formula & symmetry & case & functional & result & experiment \\
\hline
CoMnO2(BO3) & P21/c & - & r2SCAN+U & mass density 5.04 g/cm3; signed distance to the hull of all other phases (positive above) 54 meV/atom & - \\
TiSnSi & Pm & - & r²SCAN & mass density 4.87 g/cm3; signed distance to the hull of all other phases (positive above) 78 meV/atom; cohesive energy per atom 4.66 eV atom⁻¹; D(EF) 0.23 per eV per atom & - \\
CaH6Sr2 & Pnma & - & r²SCAN & ΔHf -0.66 eV atom⁻¹ & - \\
Au3SbSe4 & P-1 & - & r2SCAN+rVV10 & mass density 8.71 g/cm3; signed distance to the hull of all other phases (positive above) 18 meV/atom; cohesive energy per atom 3.26 eV atom⁻¹ & - \\
FePTe & P2_1/c & - & HSE06 & calculated band-gap energy 1.74 eV & - \\
BiMoS3 & P3 & ISPIN = 1 & r2SCAN+rVV10 & mass density 5.69 g/cm3; cohesive energy per atom 4.24 eV atom⁻¹; D(EF) 0.095 per eV per atom & - \\
hexagonal GePd2 & - & - & GGA-PBEsol & calculated band-gap energy 0.00 eV & - \\
AuGeNbO5 & Cm & - & r²SCAN & mass density 6.72 g/cm3; signed distance to the hull of all other phases (positive above) 170 meV/atom; cohesive energy per atom 5.28 eV atom⁻¹ & - \\
ScMgNi5 & P4/nmm & - & r²SCAN & mass density 6.63 g/cm3; signed distance to the hull of all other phases (positive above) 178 meV/atom; cohesive energy per atom 4.29 eV atom⁻¹; D(EF) 0.89 per eV per atom & - \\
B4HfMn & Pbam & - & r²SCAN & modulus of rigidity (G) 208 GPa; Young's modulus 485 GPa & - \\
O7Si2W & P2_1 & - & r2SCAN+rVV10 & ΔHf -2.75 eV atom⁻¹ & - \\
HfIrO6Pt & Pmn2_1 & - & r²SCAN & mass density 10.83 g/cm3; signed distance to the hull of all other phases (positive above) 25 meV/atom; cohesive energy per atom 5.79 eV atom⁻¹; D(EF) 0.16 per eV per atom & - \\
MgN6Nb3ScV & P6_322 & double counting: following, bands: pbesol, kelvin: 600 & PBEsol+DMFT at 600 K, paramagnetic & calculated paramagnetic-phase band gap from dynamical mean-field theory 0.0 eV; DMFT mass enhancement 1/Z 2.90; Sommerfeld coefficient γ per formula unit from DMFT 64.2 mJ/(mol K²); largest long-lived local moment along one axis in paramagnetic DMFT 1.50 μ_B; maximum instantaneous local moment along a single axis (DMFT) 2.15 μ_B & - \\
MgSn2Y3 & P-31m & - & r²SCAN & ΔHf -0.56 eV atom⁻¹ & - \\
Co4MoTaZn2 & P4/mmm & - & r²SCAN & mass density 10.55 g/cm3; signed distance to the hull of all other phases (positive above) 35 meV/atom; cohesive energy per atom 4.52 eV atom⁻¹; D(EF) 0.26 per eV per atom & - \\
AlGe4 & P-1 & - & r²SCAN & mean atomic volume 22.5 Å^3/atom & - \\
Ge5Pt5Ta4 & P2_12_12_1 & - & HSE06 & calculated band-gap energy 0.00 eV & - \\
trititanium pentoxide (Ti3O5) & C2/c & - & HSE06 & mean atomic volume 12.8 Å^3/atom & volume 10.68 Å³/atom (300 K, diffraction) \\
mackinawite (ferrous sulfide) & - & - & r2SCAN+rVV10 & magnetization M 0.00 Bohr magnetons per atom & - \\
GaSi2Zr & Cmmm & - & r²SCAN & ΔHf -0.46 eV atom⁻¹ & - \\
CaGeMn2N4 & Cmcm & - & r²SCAN & mass density 5.06 g/cm3; signed distance to the hull of all other phases (positive above) 208 meV/atom; cohesive energy per atom 4.44 eV atom⁻¹ & - \\
CuKTe (11-22) surface & P6_3/mmc & - & r2SCAN+rVV10 & surface energy γ 0.51 J/m² & - \\
Mn2SeTe2 & Cmcm & - & r2SCAN+rVV10 & mass density 6.03 g/cm3; signed distance to the hull of all other phases (positive above) 197 meV/atom; cohesive energy per atom 3.35 eV atom⁻¹; D(EF) 0.27 per eV per atom & - \\
Ag2As2Cs2Hg & C2/m & - & r²SCAN & ΔHf -0.38 eV atom⁻¹ & - \\